Computed values

Within r2SCAN+rVV10, an ultrathin sheet of InOBr (indium oxybromide) [No. 59] (2 layers thick) is found to have a conduction band minimum below the vacuum level of 4.80 eV.
Within optB88-vdW, an ultrathin sheet of SnP2S6 [No. 146] (2 layers thick) is found to have a conduction band minimum below the vacuum level of 5.00 eV.
Within PBEsol, InScO3(001) [No. 12] (t_film = 13.1 Å) is found to have a conduction band minimum below the vacuum level of 3.75 eV.
Within PBE, CdHgZnS3(11-20) [No. 156] (t_film = 8.2 Å) is found to have a conduction band minimum below the vacuum level of 4.48 eV.
Within LDA, Al3P2As(11-20) [No. 156] (t_film = 7.8 Å) is found to have a conduction band minimum below the vacuum level of 4.50 eV.
An ultrathin sheet of LaYGeI2 [No. 160] (3 layers thick) was studied in PBE+D3(BJ) (remark: doubtful), where its conduction band minimum below the vacuum level equals 4.78 eV.
Within LDA, MgZn3S2Se2(11-20) [No. 156] (t_film = 9.8 Å) is found to have a conduction band minimum below the vacuum level of 3.92 eV.
ordered CdS0.5Se0.5(11-20) [No. 156] (t_film = 8.4 Å) was studied in LDA, where its conduction band minimum below the vacuum level equals 4.58 eV.
Within PBE, the (11-20) surface of CdZnS2 [P3m1] (3.9 Å film) is found to have a conduction band minimum below the vacuum level of 3.63 eV.
Within PBE, ordered Hg0.25Zn0.75S(010) [No. 8] (t_film = 7.9 Å) is found to have a conduction band minimum below the vacuum level of 4.13 eV.
ordered Mg0.75Zn0.25O(110) [No. 123] (t_film = 8.5 Å) was studied in PBEsol, where its conduction band minimum below the vacuum level equals 2.40 eV.
Within LDA, the (010) surface of BiSeI (bismuth selenoiodide) [No. 62] (t_film = 8.5 Å) is found to have a conduction band minimum below the vacuum level of 4.26 eV. Measurements on BiSeI (Pnma) find an electron affinity of 4.1 eV (film, UPS ionisation energy minus the measured optical gap).
Within HSE06, the (100) surface of rutile (titanium dioxide) (t_film = 11.5 Å) is found to have a conduction band minimum below the vacuum level of 5.08 eV. Measurements on TiO2 (rutile, P42/mnm) find an electron affinity of 4 eV (single crystal, derived from Au barrier height, assuming effective mass 9 m0, Au Schottky barrier).
The (110) surface of strontiofluorite (strontium fluoride) (t_film = 16.3 Å) was studied in PBEsol, where its conduction band minimum below the vacuum level equals 0.91 eV.
Ga4PAs2Sb(010) [No. 8] (t_film = 4.1 Å) was studied in PBE, where its conduction band minimum below the vacuum level equals 3.75 eV.
An ultrathin sheet of Sb2STe2 [No. 160] (2 layers thick) was studied in LDA (remark: doubtful), where its conduction band minimum below the vacuum level equals 5.64 eV.
Within r2SCAN+D4, a sheet of Sb4SeTe5 is found to have a conduction band minimum below the vacuum level of 4.20 eV.
rhombohedral lanthanum oxyfluoride(0001) (t_film = 6.7 Å) was studied in PBEsol+D3(BJ), where its conduction band minimum below the vacuum level equals 0.91 eV.
In2Al3P2As3(11-20) [No. 160] (t_film = 4.1 Å) was studied in PBEsol, where its conduction band minimum below the vacuum level equals 3.74 eV.
A sheet of 2H-WSSe [P63mc] (1 layer) was studied in LDA (remark: doubtful), where its conduction band minimum below the vacuum level equals 3.55 eV.
o-hafnia(100) [No. 29] (t_film = 5.2 Å) was studied in PBE, where its conduction band minimum below the vacuum level equals 3.23 eV. In the lab, HfO2 (phase not stated) shows an electron affinity of 2.5 eV.
Within HSEsol, AlB2P3(11-20) [No. 156] (t_film = 3.4 Å) is found to have a conduction band minimum below the vacuum level of 3.88 eV.
Within LDA, an ultrathin sheet of Sn3SSe5 [No. 146] (2 layers thick) (remark: doubtful) is found to have a conduction band minimum below the vacuum level of 5.55 eV.
Within PBE+D3, the (111) surface of K2S (potassium sulphide) [No. 225] (t_film = 16.6 Å) is found to have a conduction band minimum below the vacuum level of 1.00 eV.